Computed values

## trigonal In3 Ni2 (P-3m1, trigonal), +2% biaxial strain in (0001), no Poisson relaxation
GGA-PBE results
density of states within about 0.2 eV of the Fermi level: 0.381 states/eV per atom
mean in-plane stress, positive in tension: 3.798 GPa

## Ca3Ag3P2Sb (P-6)
r2SCAN+D3(BJ) results
formation energy: -0.8 eV/atom

## BaTiO3 (Amm2), -1.6% biaxial strain in the (001) plane
GGA-PBEsol results
lattice constant a: 3.898 Å
lattice constant b: 5.593 Å
lattice constant c: 5.758 Å
density: 6.170 g/cm³
mean distance to the nearest neighbour: 2.064 Å
shortest distance from Ti to its first shell of neighbours: 1.867 Å
observed: BaTiO3 (Amm2): a = 3.99, b = 5.669, c = 5.682 Å (diffraction, on the paper's own axes); unstrained BaTiO3 (P4mm): density 5.9 g/cm³ (single crystal, given as specific gravity)

## Ta3W4Ag (Pm), +1% uniaxial strain along [010], other dimensions held
GGA-PBE results
mean distance to the nearest neighbour: 2.745 Å
shortest distance from W to its first shell of neighbours: 2.697 Å
longest distance from W to its first shell of neighbours: 3.344 Å

## MoSi2-type Au₂Al (I4/mmm, tetragonal), uniaxially strained by -2% along [001]
GGA-PBEsol results
density of states within about 0.2 eV of the Fermi level: 0.251 states/eV per atom
mean Fermi velocity: 11.28 10⁵ m/s
energy relative to the unstrained cell: 2.275 meV/atom
uniaxial stress, positive in tension: -1.956 GPa

## layered perovskite K₂MnF₄, ε_biax = -0.5% in the (001) plane
GGA-PBEsol results
magnetic moment: 0.0 μB/atom

## wurtzite GaN (P6₃mc, hexagonal), uniaxially strained by -1.5% along [0001]
r²SCAN results
volume: 11 Å³/atom
observed: unstrained GaN (P63mc): volume 11.52 Å³/atom (diffraction)

## Cs₂AgBiCl₆ double perovskite
GGA-PBE results
mean electronic relative permittivity: 3.994
long-wavelength refractive index (mean over directions): 1.998
birefringence (extraordinary less ordinary index): 0.000